crystal; symmetry; case; method; remark; result; measured
antiferrodistortive O₃SrTi; -; (100) slab, 11.1 Å film; DFT-PBE; -; "⟨d_NN⟩ 2.004 Å; slab thickness between the outermost nuclei 10.43 Å; minimum atomic pair distance r_min 1.769 Å"; -
CCr₂NNb₂; P4mm; -; DFT-r2SCAN; -; ΔH_f -0.57 eV atom⁻¹; -
Mo₃NbW₂; Cmm2; (010) slab, 9.0 Å film; DFT-r2SCAN; -; workfunction 4.65 eV; -
BeSnAs2; R3m; (11-20) surface, 5.9 Å film; DFT (LDA); doubtful; density of electronic states g(E) within roughly 0.2 eV on either side of the Fermi level 0.248 states/eV per atom; -
KCaCO3F; P-6m2; -; HSE06@PBE; -; theoretical minimum direct energy gap 6.104 eV; -
PdPt₃Si₄; Pm; -; RPBE; -; density of electronic states g(E) within roughly 0.4 eV on either side of the Fermi level 0.249 states/eV per atom; -
ordered ZnS₀.₅Se₀.₅; P3m1; -; PET-OMat-S (machine-learned potential); -; ΔH_f -0.75 eV atom⁻¹; -
Al₄Ni₃; C2/m; -; DFT-PBEsol; -; ΔH_f -0.41 eV atom⁻¹; -
ordered Sn₁.₅Ge₀.₅C; P3m1; N replacing C (site 2 of 2), 25% N; DFT (LDA); -; density of electronic states g(E) within roughly 0.4 eV on either side of the Fermi level 0.251 states/eV per atom; -
θ-Al₂Cu; I4/mcm; -; DFT-r2SCAN; -; volume 14.4 Å^3/atom; volume 14.96 Å³/atom (diffraction)
ordered Si₃.₅Ge₁.₅C₂; R3m; P replacing C (site 4 of 4), 25% P; DFT-PBE; -; density of electronic states g(E) within roughly 0.4 eV on either side of the Fermi level 0.273 states/eV per atom; -
V2NbC3; P-3m1; W substituting for V, 12.5% W; DFT-PBEsol; -; density of electronic states g(E) within roughly 0.4 eV on either side of the Fermi level 0.493 states/eV per atom; -